{"compound": "VNb2W3", "space_group": "P4/mmm", "method": "DFT-PBEsol", "mean atomic volume [Å³/atom]": 15.7}
{"compound": "MoCu intermetallic", "space_group": "#51", "method": "DFT-r2SCAN", "mean atomic volume [Å³/atom]": 13.6}
{"compound": "alpha-BeO", "system": "-1% biaxial strain parallel to (10-10)", "method": "HSE06+BSE", "exciton binding energy (lowest direct state) [eV]": 0.670, "optical gap (lowest bright exciton) [eV]": 9.064, "index of refraction n at a wavelength of 589 nm accounting for electron-hole attraction": 1.789, "experimental value": "unstrained BeO (hexagonal, P63mc): refractive index = 1.719 (293 K); unstrained BeO (wurtzite, P63mc): exciton binding energy = 175 meV"}
{"compound": "ScTi₂Zn₆ intermetallic", "space_group": "#191", "system": "using the ScZr₂Zn₆ cell parameters", "method": "LAK", "density of states N(E) averaged over approximately EF ± 0.2 eV [states/eV per atom]": 0.702}
{"compound": "FeAl", "space_group": "Pm-3m", "method": "DFT-r2SCAN", "ΔHf [eV atom⁻¹]": -0.11, "experimental value": "formation enthalpy = -50 kJ/mol (B2)"}
{"compound": "bismuthinite (Bi₂S₃)", "system": "ε_[001] = -2.4%, uniaxial", "method": "optB88-vdW", "strain energy [meV atom⁻¹]": 2.641, "uniaxial stress σ (positive in tension) [GPa]": -1.350}
{"compound": "ordered In₀.₅Ga₁.₅AsBi", "space_group": "#38", "method": "DFT-PBEsol", "ΔHf [eV atom⁻¹]": -0.05}
{"compound": "ruthenium platinum oxide RuPtO₄", "space_group": "#65", "system": "at p = 4 GPa", "method": "WC", "mean atomic volume [Å³/atom]": 10.5}
{"compound": "TaVPt₂Al₂ intermetallic", "space_group": "#115", "method": "DFT-r2SCAN", "mean atomic volume [Å³/atom]": 17.6}
{"compound": "magnesium phosphide MgP₄", "space_group": "#14", "method": "DFT-PBEsol", "G_Hill [GPa]": 37.32, "Hill-averaged Young's modulus [GPa]": 93.37, "Poisson's ratio νH in the Hill approximation": 0.251, "longitudinal wave speed cL in a polycrystal [km s⁻¹]": 6.634, "polycrystalline transverse sound velocity [km s⁻¹]": 3.825}
{"compound": "Co₅Ir intermetallic", "space_group": "#12", "method": "vdW-DF-cx", "net spin moment [μ_B/atom]": 1.28}
{"compound": "lithium actinium lead selenide LiAcPb₂Se₄", "space_group": "#139", "method": "DFT-r2SCAN", "orientationally averaged effective hole mass (harmonic average) [m0]": 0.149}
{"compound": "LiScSeTe", "space_group": "#156", "method": "WC", "mean atomic volume [Å³/atom]": 25.0}
{"compound": "ordered Hf₀.₅Zr₀.₅CoAs", "space_group": "#115", "method": "DFT-r2SCAN", "softest optical mode frequency at q = 0 (negative if unstable) [cm^-1]": 123.1}
{"compound": "GeSe₂O₆", "space_group": "#14", "system": "+1% biaxial strain in (100), no Poisson relaxation", "method": "PBEsol0", "computed lowest direct bandgap [eV]": 6.438, "experimental value": "unstrained GeSe2O6 (P21/c): band gap = 5.27 eV (powder, optical diffuse reflectance)"}
{"compound": "GeSi5N8", "space_group": "F-43m", "system": "at 6 GPa", "method": "evGW0@r2SCAN", "computed band-gap energy [eV]": 5.25}